Calculations on a neutral Sn-on-Se antisite in a sheet of Sn2SeS3 (36-atom cell) with LDA (remark: doubtful) yield a conduction band minimum below the vacuum level of 5.26 eV. With PBE, we obtain for Y2ZnSe4 spinel a heat of formation of -1.53 eV atom⁻¹. With PBE, we obtain for a Cu2Sb-type MnAlGe(100) slab (P4/nmm) (9.7 Å film) a total magnetic moment per atom of 0.79 Bohr magnetons per atom. Calculations on ordered Cd0.5Zn0.5Se (R3m) with r²SCAN yield a theoretical smallest valence-to-conduction band gap at the same k-point of 1.185 eV. Measurements on Cd0.5Zn0.5Se (alloy, F-43m) find a band gap of 2.1 eV (experimental value quoted from Adachi's 2009 compilation). With PBE, we obtain for a neutral Sb vacancy defect in LiZnSb (Cmc21) (24-atom cell) a theoretical HOMO-LUMO gap of 0.000 eV. Calculations on a neutral Si vacancy defect in Pt10HgPbSi2 (Pmmm) (28-atom cell, from the pure elements) with LDA (remark: doubtful: it includes the strain energy of another functional's geometry) yield an E_f of 4.77 eV. Calculations on a sheet of BiSbSeTe2 (R3m) (1 layer) with HSE06@PBE yield a theoretical electronic band gap of 1.12 eV. Calculations on the (100) surface of HfNb3N4 (Imm2) (6.0 Å film) with r²SCAN (remark: doubtful: it includes the strain energy of another functional's geometry) yield a surface energy γ of 2.60 J m-2. Calculations on RbHgF3 (Pm-3m) with HSE06@PBE yield a theoretical electronic band gap of 2.45 eV. Calculations on B6AlInP4As4 (P1) with PBEsol yield a theoretical electronic band gap of 0.00 eV. With PBEsol, we obtain for a neutral La-on-Fe antisite in LaFe4P12 (Im-3) (34-atom cell, from the pure elements) an E_f of 4.89 eV. With PBE+D3(BJ), we obtain for a substitutional Ge impurity at the Sb site in zinc-blende GaSb (1 in 16) (remark: doubtful: it includes the strain energy of another functional's geometry) a substitution energy E_sub of 0.30 eV. With PBEsol, we obtain for ordered Si0.5Sn0.5 (P63mc) (remark: doubtful: the gap is so narrow that the bands may be crossed or inverted) a theoretical electronic band gap of 0.12 eV. With PBEsol, we obtain for CoNiGeSi (P21) a DOS within ~0.2 eV of EF of 0.442 states/eV per atom. Calculations on an isolated sheet of 3R-MoS2 (R3m) (2 layers) with HSE06@PBE yield a theoretical electronic band gap of 1.76 eV. Calculations on TiSnSi2O8 (P3m1) with PBE yield a me* of 1.09 m0.